Within DFT (LDA), zincite (ZnO) is found to have a cell volume per atom of 11 Å³ per atom. In the lab, ZnO (P63mc) shows a volume of 11.80 Å³/atom (diffraction). InB$_{2}$N$_{2}$P [I$\bar{4}$m2] was studied in MACE-MPA-0 (machine-learned potential) (remark: doubtful: it relaxed to a cell whose proportions differ from the given one's by over 8%), where its ΔH$_{f}$ equals -0.1 eV per atom. Within PET-OMAD-S (machine-learned potential), zinc-blende AlAs [F-43m] (-0.8% uniaxial strain along [001]) is found to have a total energy per atom referenced to zero strain of 0.275 meV atom⁻¹ and a σ (uniaxial, tension positive) of -0.492 GPa. Ga$_{2}$NP [Pmc2$_{1}$] was studied in PET-OMat-S (machine-learned potential), where its cell volume per atom equals 16 Å³ per atom. B11 AgZr [P4/nmm] (at p = 3 GPa) was studied in DFT-PBEsol, where its volumetric strain equals -2.309 %. Within SCC-DFTB (tight binding), hexagonal diamond Si [P6$_{3}$/mmc] (under biaxial strain of +3% in the (0001) plane) is found to have a total energy per atom referenced to zero strain of 24.60 meV atom⁻¹ and a mean in-plane stress σ$_{∥}$ (positive = tensile) of 6.184 GPa. GaAl2N3 [I4/mmm] (-2.25% biaxial strain in the (100) plane, other dimensions held) was studied in PBE0@PBE, where its calculated minimum direct band gap equals 5.741 eV. Experiment gives GaAl2N3 (alloy, P63mc) a band gap of 4.87 eV (film, optical transmittance and reflectance). Zr$_{2}$VN$_{3}$ [P$\bar{3}$m1] was studied in PET-OMat-S (machine-learned potential), where its compression modulus equals 235 GPa. Pt$_{2}$Y [Fd$\bar{3}$m] was studied in DFT-PBEsol, where its DOS within ~0.2 eV of E$_{F}$ equals 0.564 states/eV per atom, its directionally averaged bare plasma frequency equals 3.725 eV and its directionally averaged resistivity–mean free path product equals 16.86 10⁻¹⁶ Ω m². Ga$_{2}$AlP$_{2}$As [I$\bar{4}$m2] was studied in PET-OMAD-S (machine-learned potential) (remark: without LO-TO splitting), where its highest-frequency Γ mode without LO–TO splitting equals 427 cm-1. Within PET-OMAD-S+D3(BJ) (machine-learned potential), ordered AlP$_{0.5}$Sb$_{0.5}$ [P$\bar{4}$m2] is found to have a lattice thermal conductivity at room temperature, averaged over x, y and z of 30.90 W/(m·K), a 300 K lattice thermal conductivity (LTC) transverse to the c axis of 32.98 W/(m·K), a c-axis lattice thermal conductivity at room temperature of 26.73 W/(m·K) and a κ$_{l}$,avg (300 K, no isotope scattering) of 31.54 W/(m·K). AlRu$_{2}$W [Fm$\bar{3}$m] was studied in DFT-PBEsol, where its cell parameter a equals 6.069 Å, its mass density equals 12.27 g/cm³ and its average nearest-neighbour interatomic distance equals 2.628 Å. B2 AlRu (at p = 2.5 GPa) was studied in DFT-r2SCAN, where its cell volume per atom equals 13 Å³ per atom. When AlRu (Pm-3m) at ambient pressure is measured, the volume is 13.39 Å³/atom (diffraction). zinc-blende CdTe [F-43m] (-0.5% biaxial strain in the (001) plane) was studied in PBE+SOC, where its hole effective mass m$_{h}$* harmonically averaged over directions equals 0.114 m_0. As measured, unstrained CdTe (F-43m) has a hole mass of 0.72 m_e. RuTiWTa [F$\bar{4}$3m] (in the unit cell of TaWMoRu) was studied in MACE-MPA-0 (machine-learned potential), where its compression modulus equals 267 GPa. cassiterite (SnO$_{2}$) (under biaxial strain of -2% in the (001) plane) was studied in DFT-PBE, where its cell volume per atom equals 12 Å³ per atom. Measurements on unstrained SnO2 (P42/mnm) find a volume of 11.91 Å³/atom (diffraction). HfZrCN [P3m1] was studied in DFT-r2SCAN, where its electron-phonon resistivity at 300 K equals 29 μΩ·cm. Within PET-MAD-S 1.6+D3(BJ) (machine-learned potential), zinc-blende AlP [F-43m] is found to have a cell volume per atom of 20 Å³ per atom. Within PET-OMAD-S (machine-learned potential), α-KHF$_{2}$ (at p = 8 GPa) (remark: without LO-TO splitting) is found to have a highest-frequency Γ mode without LO–TO splitting of 1781 cm-1. When KHF2 (I4/mcm) at ambient pressure is measured, the highest zone-centre phonon is 1450 cm⁻¹ (infrared absorption between 90 and 293 K). zinc blende ZnSe [F$\bar{4}$3m] (under biaxial strain of -1% in the (001) plane) was studied in GW (G0W0 from PBE), where its calculated E$_{gap}$ equals 2.4 eV. In experiments on unstrained ZnSe (F-43m), the band gap is 2.8 eV (0 K). Within DFT-PBE, ordered In$_{0.75}$Al$_{0.25}$P [P$\bar{4}$m2] is found to have a calculated E$_{gap}$ of 1.0 eV. Experimentally, In0.75Al0.25P (alloy, P63mc) has a band gap of 2.05 eV (nanostructure, 300 K, cathodoluminescence). Within DFT-r2SCAN, NbWC [P4/nmm] is found to have a DOS within ~0.2 eV of E$_{F}$ of 0.445 states/eV per atom. TiSiC$_{2}$ [P$\bar{4}$m2] was studied in DFT-PBEsol, where its cell volume per atom equals 12 Å³ per atom. Nb$_{3}$W$_{5}$ [R32] was studied in DFT-PBEsol, where its ΔH$_{f}$ equals 0.1 eV per atom.